C10H2Ag4O8 (P21/c): calculated and measured properties

Volume. Calculations give 11.36 Å³/atom with r2SCAN+rVV10. Measurements give 11.96 Å³/atom (296 K, diffraction).